Calculated properties

cubic Sc4SeN3 (#221) by DFT (LDA) (remark: doubtful: it includes the strain energy of another functional's geometry) -> ΔH_mix relative to ScSe (Fm-3m) and ScN (Fm-3m) 433.0 meV/atom
trigonal CaZn2Sb2 (#164), (0001) in-plane biaxial strain of -1.5%, no out-of-plane cell relaxation by DFT-r2SCAN -> mean distance to the closest neighbouring atom 2.764 angstrom, smallest first-neighbour distance of zinc 2.662 angstrom, maximum first-shell Zn–neighbour separation r_max 2.773 angstrom
rhombohedral PbPtSeTe (#160) by DFT-PBEsol -> frequency of the lowest Γ-point optical mode (negative values denote imaginary frequencies) 30.83 cm-1
tetragonal lanthanum dicarbide, uniaxial [110] strain of +1% by DFT-r2SCAN -> DOS within ~0.2 eV of EF 0.316 states/eV per atom, mean carrier speed at the Fermi energy 7.677 10⁵ m/s, polarization-averaged intraband plasma energy 5.877 eV, ρ × λ (directional average) 12.32 10⁻¹⁶ Ω m²
AgCl (P63mc) by DFT-PBEsol -> elastic-constant Debye temperature TD 83.16 K; vs experimental value: AgCl (Fm-3m): Debye temperature = 183 K
hexagonal LiPt (#187) by DFT-r2SCAN (remark: doubtful) -> DOS within ~0.2 eV of EF 0.285 states/eV per atom
hexagonal zinc sulfide, -1% isotropic strain within the (0001) plane by DFT-r2SCAN -> mean atomic volume 19.3 Å3/atom; vs experimental value: unstrained ZnS (P63mc): volume = 19.81 Å³/atom (diffraction)
cubic rubidium hydride (#225), same cell size and shape as KH by HSE06@PBE -> calculated smallest direct gap 3.677 eV
fluorite-type nickel disilicide, +3% shear, axes [001] and [110] by GFN1-xTB (tight binding) (remark: without LO-TO splitting) -> ω_max(Γ) 201 cm-1
rock-salt tin antimonide by DFT-PBEsol -> DOS within ~0.2 eV of EF 0.442 states/eV per atom, mean carrier speed at the Fermi energy 13.60 10⁵ m/s, shear modulus (VRH average) 28.60 GPa, E_Hill 73.92 GPa, elastic stiffness constant C11 142.1 GPa, elastic stiffness constant C12 17.97 GPa
WGeSi (Fdd2) by PET-OMat-S (machine-learned potential) -> shear modulus (VRH average) 75.92 GPa, E_Hill 200.5 GPa, Hill-averaged Poisson ratio 0.321, polycrystalline longitudinal sound velocity 5.153 km s⁻¹, shear sound speed (polycrystalline) 2.647 km s⁻¹, elastic-constant Debye temperature TD 361.6 K
tetragonal AgPb (#123) by DFT-PBEsol -> mean atomic volume 22.9 Å3/atom
trigonal Zn2SSe (#156), (0001) in-plane biaxial strain of +1.6%, no out-of-plane cell relaxation by Stillinger-Weber (force field) (remark: without LO-TO splitting) -> ω_max(Γ) 432 cm-1
tetragonal RhAgCu2 (#123) by DFT-PBEsol -> elastic stiffness constant C13 168.2 GPa, elastic stiffness constant C33 215.8 GPa, elastic stiffness constant C44 107.8 GPa, polarization-averaged intraband plasma energy 5.735 eV, Drude plasma frequency for light polarized in the basal plane 5.875 eV, Drude ħω_p (c-axis component) 5.446 eV
rock-salt sodium bromide (#225) by DFT-PBE -> calculated electronic band gap 4.05 eV; vs experimental value: band gap = 7.5 eV (NaCl structure, approximate value)
L12 ZrIr3 by DFT-PBEsol -> mean atomic volume 15.2 Å3/atom; vs experimental value: volume = 15.29 Å³/atom (diffraction)